First-principles data

When CdHgZn2S4 (space group Cm) (under 2 GPa) is calculated with Stillinger-Weber (force field), the lowest optical phonon at the zone centre (negative if imaginary) is 71.50 cm⁻¹. We ran GGA-PBEsol on SrCaGe2Se4 (space group P2/m) (+1.2% isotropic strain within the (001) plane) and found that its lowest optical phonon at the zone centre (negative if imaginary) is 11.31 cm⁻¹. We ran GGA-PBEsol on BeZn2STe2 (space group P6_3mc) and found that its lowest optical phonon at the zone centre (negative if imaginary) is 29.84 cm⁻¹, its mean lattice thermal conductivity at 300 K is 9.824 W/(m K), its lattice thermal conductivity across the c axis at 300 K is 11.30 W/(m K), its lattice thermal conductivity along the c axis at 300 K is 6.865 W/(m K) and its mean lattice thermal conductivity at 300 K with a single isotope of each element is 10.27 W/(m K). We ran r2SCAN meta-GGA on Y3InN (space group Pm-3m) (+0.75% isotropic strain within the (001) plane) and found that its lowest optical phonon at the zone centre (negative if imaginary) is 110.4 cm⁻¹, its resistivity from phonons at 300 K (in the basal plane) is 25.60 μΩ cm, its resistivity from phonons at 300 K (along c) is 25.93 μΩ cm, its electron-phonon coupling constant λ is 0.214 and its electrons' mean free path at 300 K is 9.515 nm. We ran GGA-PBEsol on ScPdAuZn (space group F-43m) and found that its lowest optical phonon at the zone centre (negative if imaginary) is 86.82 cm⁻¹. When BAl3P3As (space group Pmm2) is calculated with GFN1-xTB (tight binding), the lowest optical phonon at the zone centre (negative if imaginary) is 55.58 cm⁻¹. We ran PBEsol+U on ordered Mg0.5Zn0.5Se (space group R3m) and found that its lowest optical phonon at the zone centre (negative if imaginary) is 51.01 cm⁻¹. When La2Pt4ZnAg3 (space group C222) (+2% biaxial strain parallel to (100), zero out-of-plane strain) is calculated with r2SCAN meta-GGA, the lowest optical phonon at the zone centre (negative if imaginary) is 41.55 cm⁻¹. When BaLaNO (space group R3m) (+1.5% biaxial strain parallel to (10-10), zero out-of-plane strain) is calculated with r2SCAN meta-GGA, the lowest optical phonon at the zone centre (negative if imaginary) is 51.88 cm⁻¹. When WMo3S6Te2 (space group P3m1) (+2.4% biaxial strain parallel to (0001), zero out-of-plane strain) is calculated with r²SCAN+rVV10, the lowest optical phonon at the zone centre (negative if imaginary) is 16.04 cm⁻¹. When ordered Sn0.3Si0.7 (space group I-4m2) (+3% [110] uniaxial strain, lateral dimensions fixed) is calculated with GGA-PBEsol, the lowest optical phonon at the zone centre (negative if imaginary) is 35.16 cm⁻¹. When NbWSi (space group Pnma) (cell parameters taken from HfWSi) is calculated with GGA-PBEsol, the lowest optical phonon at the zone centre (negative if imaginary) is 83.72 cm⁻¹. We ran HSE06 hybrid DFT on Ni2CuGa3 (space group P-3m1) (on the lattice of Ni2CuAl3) and found that its lowest optical phonon at the zone centre (negative if imaginary) is 88.19 cm⁻¹. When Mg2Bi2O7 (space group C2/m) is calculated with r2SCAN meta-GGA, the lowest optical phonon at the zone centre (negative if imaginary) is -108.6 cm⁻¹. We ran GGA-PBEsol on CuAg (space group Pmmn) and found that its lowest optical phonon at the zone centre (negative if imaginary) is 74.20 cm⁻¹, its electron-phonon coupling constant λ is 0.198 and its electrons' mean free path at 300 K is 28.31 nm. When MgZn4SSe4 (space group I-4m2) (+2% [001] uniaxial strain, lateral dimensions fixed) is calculated with GGA-PBEsol, the lowest optical phonon at the zone centre (negative if imaginary) is 46.86 cm⁻¹. Measurements on unstrained WS2 (P63/mmc) find a thermal conductivity of 53 W/(m K) (bilayer), a thermal conductivity of 124 W/(m K) (in the basal plane, 295 K) and a thermal conductivity of 2.9 W/(m K) (along c, 295 K, frequency-domain thermoreflectance). When 2H-WS2 (space group P6_3/mmc) (+1% isotropic strain within the (0001) plane) is calculated with r²SCAN+D3(BJ), the lowest optical phonon at the zone centre (negative if imaginary) is 25.60 cm⁻¹, the mean lattice thermal conductivity at 300 K is 127.5 W/(m K), the lattice thermal conductivity across the c axis at 300 K is 189.6 W/(m K), the lattice thermal conductivity along the c axis at 300 K is 3.471 W/(m K) and the mean lattice thermal conductivity at 300 K with a single isotope of each element is 178.2 W/(m K). We ran PET-OMAD-S (machine-learned potential) on Nb4Pd (space group Fmmm) and found that its lowest optical phonon at the zone centre (negative if imaginary) is 38.83 cm⁻¹. When Zr3ScCd4 (space group I4mm) is calculated with r2SCAN meta-GGA, the lowest optical phonon at the zone centre (negative if imaginary) is 80.32 cm⁻¹. We ran GGA-PBEsol on CrB-type YSi and found that its lowest optical phonon at the zone centre (negative if imaginary) is 151.2 cm⁻¹. When TaPd2 (space group Immm) (+1.2% isotropic strain within the (001) plane) is calculated with HSE06 hybrid DFT, the lowest optical phonon at the zone centre (negative if imaginary) is 116.4 cm⁻¹. When LaAuZnGa2 (space group I-4m2) is calculated with HSEsol, the lowest optical phonon at the zone centre (negative if imaginary) is 46.23 cm⁻¹. When CaZr2TeO8 (space group Cmmm) (+3% biaxial strain parallel to (001), zero out-of-plane strain) is calculated with r2SCAN meta-GGA, the lowest optical phonon at the zone centre (negative if imaginary) is 86.91 cm⁻¹. We ran GGA-PBEsol on NbIr2Cu (space group P4/mmm) and found that its lowest optical phonon at the zone centre (negative if imaginary) is 81.31 cm⁻¹.